Crystal & Symmetry & System & Functional & Result & measured \\
\hline
zinc germanium nitride & P21/c & (0 1 0)-oriented surface, 15.9 Å thick film & LDA & calculated minimum direct energy gap 1.623 eV & bulk ZnGeN2 (Pna21): band gap 3.42 eV (powder) \\
β-cristobalite SiO2 & I-42d & (110) surface, 10.7 Å film & PBE0@PBE & calculated band gap Eg 6.32 eV & bulk SiO2 (amorphous): band gap 9.3 eV (photoconductivity) \\
Pt3NiSi4 & Pm & neutral V_{Pt} (site 3 of 3), cell size N_atoms = 32 & GGA-PBEsol & mean outward displacement of first-shell atoms from the defect site -0.096 angstrom; greatest distance moved by any host atom 0.245 angstrom & - \\
ordered Mg0.5Zn0.5O & R-3m & (11-20)-oriented surface, 7.6 Å thick film & SevenNet-0 (machine-learned potential) & surface energy 1.80 J m⁻² & - \\
ordered Ga0.75Al0.25As & Cm & - & HSE06@PBE & calculated band gap Eg 1.06 eV & Ga0.75Al0.25As (alloy, F-43m): band gap 1.81 eV (film, 300 K, direct, reflectivity) \\
PtSe2 & - & sheet & r²SCAN & calculated band gap Eg 1.61 eV & - \\
HfSSe & C2/m & two-dimensional structure, 5L & PBE+D3(BJ) & electron affinity χ 5.22 eV & - \\
ordered WGe0.5Si1.5 & P4mm & - & GGA-PBE & wavenumber of the lowest-lying optical phonon at the Brillouin zone centre (negative if imaginary) 127.5 cm⁻¹ & - \\